DFT results

Ag2Cu(001) surface (P4/nmm, no. 129), t_film = 11.1 Å
functional: PBEsol
calculated VBM–CBM gap: 0.00 eV

NaSnF2Cl(010) surface (P2_1/m, no. 11), t_film = 9.9 Å
functional: HSE06
calculated VBM–CBM gap: 4.79 eV

Mo2GaB(11-20) surface (P6_3/mmc, no. 194), t_film = 4.6 Å
functional: r2SCAN
calculated VBM–CBM gap: 0.00 eV

Rb2LiTiCl6(10-10) surface (P-3m1, no. 164), t_film = 12.1 Å
functional: r2SCAN
remark: doubtful: the cells may differ in a second way, such as a distortion that only some of them made, so their differences needn't come from the stated change
calculated VBM–CBM gap: 0.68 eV

GaTaO4 (Pbcn)
functional: HISS
calculated VBM–CBM gap: 5.52 eV
measured: GaTaO4 (P2/c): band gap 4.61 eV (powder, diffuse reflectance)

ordered Mg0.5Cd0.5S0.5Se0.5(110) surface (P4/mmm, no. 123), t_film = 10.9 Å
functional: HISS
calculated VBM–CBM gap: 1.32 eV

Ga6Sn (P4/nbm, no. 125)
functional: HSE03
calculated VBM–CBM gap: 0.00 eV

BaTaRhO6 (P312, no. 149)
functional: PBEsol+DMFT
calculated VBM–CBM gap: 0.00 eV